Calculated properties

In the lab, AuBe (P213) shows a volume of 12.71 Å³/atom (diffraction). We ran PET-OMat-S (machine-learned potential) on cubic AuBe in Pm-3m and found that its volume per atom is 13 Å3/atom.

When tetragonal Ga2AlAs3 in I-4m2 (biaxially strained by +3% in the (001) plane) is calculated with PET-MAD-S 1.6 (machine-learned potential), the volume per atom is 24 Å3/atom.

We ran DFT (r2SCAN) on 4H-GeC in P6_3mc (P63mc symmetry prior to optimization) and found that its volume per atom is 12 Å3/atom.

We ran PW91 on Mg5Zn3O8 in R3m and found that its volume per atom is 10 Å3/atom.

We ran DFT (r2SCAN) on tetragonal CsNa2CuTe2 in P4mm and found that its volume per atom is 37 Å3/atom.

Measurements on unstrained SiC (24-layer polytype, R3m) find a volume of 10.37 Å³/atom (diffraction). When 24R-SiC (biaxially strained by +1% in the (0001) plane) is calculated with MEAM (force field), the volume per atom is 11 Å3/atom.

When rhombohedral SrPbO2 in R-3m (P = 4 GPa) is calculated with AM05, the volume per atom is 17 Å3/atom.

Experimentally, SbO2 (Pna21) has a volume of 12.81 Å³/atom (diffraction). We ran PET-MAD-S 1.6 (machine-learned potential) on SbO2 in Fm-3m and found that its volume per atom is 12 Å3/atom.

We ran DFT (PBEsol) on monoclinic Cd3Zn2S3Se2 in Cm ([001] axis strained uniaxially by +0.75%) and found that its volume per atom is 24 Å3/atom.

When rhombohedral TiNiSi4 in R-3m is calculated with SevenNet-0 (machine-learned potential), the volume per atom is 15 Å3/atom.

When CuCo7 in P4/mmm (-1% biaxial strain in the (001) plane) is calculated with MEAM (force field), the volume per atom is 11 Å3/atom.

We ran DFT (PBEsol) on cubic InBSH4 in F-43m and found that its volume per atom is 10 Å3/atom.